- A-type La2O3, -4.5% biaxial strain in the (11-20) plane: PBEsol calculated band gap 3.5 eV; vs expt.: unstrained La2O3 (P-3m1): band gap 5.4 eV
- CsKCdSe2 (P-4m2): GW (G0W0@PBE) calculated band gap 2.0 eV
- ordered Hf0.5Ti0.5O2 (C2/m), +3% biaxial strain in the (001) plane: r2SCAN calculated band gap 3.6 eV; vs expt.: Hf0.5Ti0.5O2 (orthorhombic, Pbcn): optical gap 3.42 eV (film, annealed, indirect allowed transition, XPS Hf:Ti 0.38:0.62, optical absorption)
- Nb1 O5 Ta1 (P21/m), +1.5% shear strain between [001] and [010]: PBEsol calculated band gap 2.1 eV
- Cl6 In1 Li1 Tl2 (P4/mmm): HSE06@PBE calculated band gap 2.6 eV
- Al3 As6 Ga2 In1 (Pm), +1.5% shear strain between [010] and [001]: HSE06@PBE calculated band gap 1.5 eV
- Cs2Pt3S2Se2 (Fmm2), +2% biaxial strain in the (001) plane, other dimensions held: HSE06@PBE calculated band gap 2.5 eV
- Al1 La1 O3 (Cmcm): LDA calculated band gap 4.4 eV; vs expt.: Al1 La1 O3 (R-3c): band gap 5.6 eV (single crystal, optical measurement)
- YAlO3 (R-3c), +1.5% uniaxial strain along [0001]: HSE06@PBE calculated band gap 7.1 eV
- Co5 Re3 (Pmm2), +2.4% biaxial strain in the (010) plane: PW91 calculated band gap 0.0 eV
- MgScGaO4 (R3m), +1.5% biaxial strain in the (0001) plane: r2SCAN calculated band gap 3.8 eV
- HfVO4 (R-3m): LDA calculated band gap 0.0 eV
- Ca1 Cd2 Cl8 Mg1 (P2/m), +3.38% shear strain between [010] and [100]: HSE06@PBE calculated band gap 5.1 eV
- As1 I1 V1 (P-6m2): rev-vdW-DF2 calculated band gap 0.0 eV
- H1 Li1 O1 (Cmcm): r2SCAN calculated band gap 4.3 eV
- wurtzite InN (P63mc): HSE06 calculated band gap 0.6 eV; vs expt.: band gap 0.7 eV (photoluminescence)
- PbFCl-type LaSF: HSE06 calculated band gap 2.3 eV; vs expt.: optical gap 3.0 eV (tetragonal, PbFCl type, diffuse reflectance)
- La2 O6 S1 (C2/c), +0.8% biaxial strain in the (010) plane: PBE calculated band gap 4.7 eV; vs expt.: unstrained La2 O6 S1 (monoclinic, C2/c): band gap 5.3 eV
- As5 Ga4 In2 P1 (Pm), +0.8% biaxial strain in the (001) plane: PBE calculated band gap 0.0 eV
- Fe1 Li1 O4 P1 (I-4): HSE06 calculated band gap 3.7 eV
- alpha-WO3 (P4/nmm): LAK calculated band gap 1.1 eV; vs expt.: WO3 (phase not stated): band gap 2.6 eV (direct)
- Co1 Ni1 Pd1 Pt1 (Cmmm), +1.5% uniaxial strain along [001], other dimensions held: PBE calculated band gap 0.0 eV
- Ga2 In2 S1 Se3, ultrathin sheet, +0.75% biaxial strain in its plane: GLLB-SC calculated band gap 2.9 eV
- Ba2 O6 Ti1 Zr1 (P4/mmm), on the lattice of Ba2HfZrO6: PBE calculated band gap 1.7 eV; vs expt.: unstrained Ba2 O6 Ti1 Zr1 (alloy, Pm-3m): band gap 3.3 eV (diffuse reflectance)
- Al1 As1 B1 N1 (P3m1), at 5 GPa: RPBE+D3 calculated band gap 0.5 eV
- Mg2SiGeN4 (Pc), +1.5% biaxial strain in the (010) plane, other dimensions held: HSE06@PBE calculated band gap 4.6 eV
- F4 Hf1 (P2/c): HSEsol calculated band gap 8.5 eV
- Hf1 O6 Sn2 Zr1 (P4/mmm): PBEsol calculated band gap 1.7 eV
- Hf1 Li2 O6 W1 (R3), on the lattice of Li2TiWO6: mBJ calculated band gap 4.4 eV
- Ga4TeSeS2 (P3m1), -1.6% biaxial strain in the (0001) plane: HSE06@PBE calculated band gap 0.9 eV
- Mn1 Sb2 W1 (P-3m1), at 4.5 GPa: PBE calculated band gap 0.0 eV
- Ag1 Au1 Mg1 Sn1 (F-43m), at 4.5 GPa: r2SCAN calculated band gap 0.0 eV